DFT results

According to LDA, Na3WO3F3 (R3) (-1.2% uniaxial strain along [0001]) has a strain energy E$_{s}$ of 0.425 meV atom⁻¹ and a uniaxial stress (tension positive) of -0.684 GPa. According to r2SCAN, ordered Sc$_{0.875}$Al$_{0.125}$N (I4/mmm, #139) (remark: without LO-TO splitting) has an ω$_{max}$(Γ) of 685 cm⁻¹. At the r2SCAN level, SnAl$_{5}$ (Cmmm, #65) shows a formation energy of 0.15 eV per atom. According to r2SCAN, ordered Ga$_{2.5}$Al$_{0.5}$NP$_{2}$ (P3m1, #156) (under biaxial strain of -0.8% in the (11$\bar{2}$0) plane) has a lowest zone-centre optic mode frequency (negative when imaginary) of 52.78 cm⁻¹. According to r2SCAN, HfK$_{2}$TeO$_{6}$ (Fm$\bar{3}$m, #225) has a lowest zone-centre optic mode frequency (negative when imaginary) of 146.3 cm⁻¹, an average electronic part of the relative permittivity of 3.853, a static refractive index n(0) averaged over directions of 1.963 and an optical birefringence (extraordinary minus ordinary) of 0.000. At the r2SCAN level, Zn$_{2}$CuMgSe$_{4}$ (I$\bar{4}$2m, #121) (with the lattice vectors of MgAgZn$_{2}$Se$_{4}$) shows an average DOS within approximately ±0.2 eV of the Fermi level of 0.662 states/eV per atom. At the LDA level, ordered CdS$_{0.75}$Te$_{0.25}$ (Amm2, #38) (remark: without LO-TO splitting) shows an ω$_{max}$(Γ) of 284 cm⁻¹. At the BEEF-vdW level, VPtTe4 (P-3m1) shows a lowest zone-centre optic mode frequency (negative when imaginary) of 24.32 cm⁻¹. At the OFR2 level, ZrVSi (P4/nmm) (on the lattice of NbVSi) shows a theoretical electronic band gap of 0.00 eV. Experiment gives unstrained HgSe (F-43m) a volume of 28.07 Å³/atom (diffraction). According to r2SCAN, zinc-blende HgSe (F-43m) (-3% biaxial strain in the (111) plane) has a mean atomic volume of 28.7 Å³/atom. According to r2SCAN, Al$_{2}$AuAgO$_{4}$ (P$\bar{6}$m2, #187) (external pressure of 10 GPa) has a lowest zone-centre optic mode frequency (negative when imaginary) of 49.90 cm⁻¹, a mean phonon thermal conductivity κ$_{ph}$ at a temperature of 300 K of 56.82 W/(m K), a κ$_{lat}$ ⊥ c at 300 K of 65.94 W/(m K), a c-axis κ$_{lat}$ at 300 K of 38.60 W/(m K) and a Tr(κ$_{L}$)/3 at 300 K with zero isotopic mass variance of 57.24 W/(m K). At the LDA level, MgAs$_{2}$ (I4$_{1}$22, #98) shows a compression modulus of 44 GPa. According to PBEsol, YSb (P63/mmc) has a single-crystal elastic constant C44 of 52.28 GPa, a Poisson's ratio from the Hill-averaged bulk and shear moduli of 0.285, a v$_{L}$ (polycrystal) of 4.261 km/s, a S-wave velocity of the polycrystalline material of 2.337 km/s and a Debye temperature from elastic constants of 254.4 K. At the PBE0 level, ordered AlP$_{0.4}$As$_{0.6}$ (I$\bar{4}$m2, #119) (under biaxial strain of -1% in the (110) plane) shows a theoretical electronic band gap of 2.69 eV. According to r2SCAN, Ru2AgCu3 (Amm2) (at 6 GPa) has a longest Ru–neighbour distance in the first coordination sphere of 2.829 Å and a relative change in volume ΔV/V$_{0}$ of -2.972 %. At the rev-vdW-DF2 level, Sn$_{3}$Mg$_{2}$S$_{5}$ (R$\bar{3}$m, #166) shows a mean atomic volume of 22.7 Å³/atom. According to PET-OMat-S (machine-learned potential), HgZn2CdSSe3 (Cm) has a lowest zone-centre optic mode frequency (negative when imaginary) of 27.34 cm⁻¹. According to HSE06+D3(BJ), LuH$_{2}$Cl (R$\bar{3}$m, #166) has an electron effective mass m* of 0.67 m_e. According to r2SCAN, Al$_{3}$NiCoRu (P4mm, #99) (under biaxial strain of +2% in the (110) plane, other dimensions fixed) has an average DOS within approximately ±0.2 eV of the Fermi level of 0.359 states/eV per atom, a strain energy E$_{s}$ of 13.84 meV atom⁻¹ and an average in-plane stress (tensile positive) of 8.636 GPa. According to r2SCAN, ordered Fe$_{2}$Al$_{0.5}$Ga$_{0.5}$B$_{2}$ (C2/m, #12) has a mean atomic volume of 9.1 Å³/atom. At the HSE06 level, Ru2Ir3Ag (P4/mmm) shows a lowest zone-centre optic mode frequency (negative when imaginary) of 75.54 cm⁻¹. At the SevenNet-l3i5 (machine-learned potential) level, Bi$_{3}$ScS$_{6}$ (R$\bar{3}$, #148) shows a Voigt–Reuss–Hill shear modulus of 13.22 GPa, a polycrystalline Young's modulus (Hill) of 36.23 GPa, a single-crystal elastic constant C11 of 63.27 GPa, a single-crystal elastic constant C12 of 31.67 GPa, a single-crystal elastic constant C13 of 43.22 GPa and a single-crystal elastic constant C33 of 59.44 GPa. According to optB88-vdW, ordered WSe$_{1.5}$Te$_{0.5}$ (P3m1, #156) (under biaxial strain of -1.5% in the (0001) plane) (remark: without LO-TO splitting) has an ω$_{max}$(Γ) of 293 cm⁻¹. According to PBEsol, CaSrSbI (R3m, #160) (remark: without LO-TO splitting) has an ω$_{max}$(Γ) of 178 cm⁻¹. At the PBEsol level, ordered Zn$_{0.5}$Hg$_{0.5}$S (Pmn2$_{1}$, #31) (under biaxial strain of -1.5% in the (001) plane) shows a lowest zone-centre optic mode frequency (negative when imaginary) of 15.70 cm⁻¹. At the HSE12 level, RuMnTa$_{2}$ (Fm$\bar{3}$m, #225) shows a lowest zone-centre optic mode frequency (negative when imaginary) of 140.2 cm⁻¹. At the SCAN+rVV10 level, Ba2Zn2Al (Immm) shows an average DOS within approximately ±0.2 eV of the Fermi level of 0.633 states/eV per atom. At the r2SCAN level, ordered AlP$_{0.25}$As$_{0.25}$Sb$_{0.5}$ (R3m, #160) (+3.6% shear, axes [1$\bar{1}$00] and [11$\bar{2}$0]) shows a lowest zone-centre optic mode frequency (negative when imaginary) of 46.60 cm⁻¹. At the r2SCAN level, Sn$_{3}$GeSi$_{2}$ (Imm2, #44) shows a lowest zone-centre optic mode frequency (negative when imaginary) of 50.63 cm⁻¹. At the HSE06+D3(BJ) level, Y$_{2}$H$_{2}$SeS$_{3}$ (Pm, #6) shows a lowest zone-centre optic mode frequency (negative when imaginary) of 56.09 cm⁻¹. According to PBEsol, Pd3PtPb4 (Pm) (remark: without LO-TO splitting) has an ω$_{max}$(Γ) of 146 cm⁻¹. According to r2SCAN, Sr$_{4}$GeTeI$_{2}$ (P2/m, #10) (+3% [100] uniaxial strain) has a mean atomic volume of 39.5 Å³/atom.